First-principles data

Q: What does DFT (PBEsol) give for a neutral V vacancy in CV2 in P-3m1 (under +2.25% of biaxial strain in the (0001) plane, 27-atom cell)?
A: The mean density of states in a window of roughly ±0.4 eV centred on EF is 0.744 states/eV per atom.

Task: estimate the r2SCAN meta-GGA result for a sheet of Bi2PV3C6.
Answer: calculated bandgap energy 0.58 eV

Q: What does PET-OMat-S (machine-learned potential) give for A15 Nb3Al in Pm-3n?
A: The E_form is -0.18 eV per atom.
Experimentally, it has a formation enthalpy of -77 kJ/mol (powder, 298 K, Knudsen effusion vapour pressure).

Task: estimate the PBE+D3(BJ) result for a 2D form of Sn₃S₂Se₄ in R3 (1 layer).
Answer: cleavage energy Ecl 0.35 J m⁻²

Task: estimate the PBE0@PBE result for the (11-20) surface of InBPSb in P3m1 (7.8 Å film).
Answer: calculated bandgap energy 1.97 eV

Task: estimate the DFT (PBEsol) result for Mo substituting for W (site 2 of 2) in MgZnW2O8 in P2 (1 in 4).
Answer: calculated largest Eg near the Fermi energy 2.773 eV and calculated energy of the lowest unoccupied state relative to the highest occupied state 2.773 eV

Task: estimate the r2SCAN meta-GGA result for CrF₃ in R-3c.
Answer: magnetic moment per atom 0.75 μ_B/atom

Q: What does LDA+U give for Sr₂HfTiO₆ in I4/m (remark: doubtful)?
A: The reciprocal of the direction-averaged inverse hole effective mass is 2.040 m_0.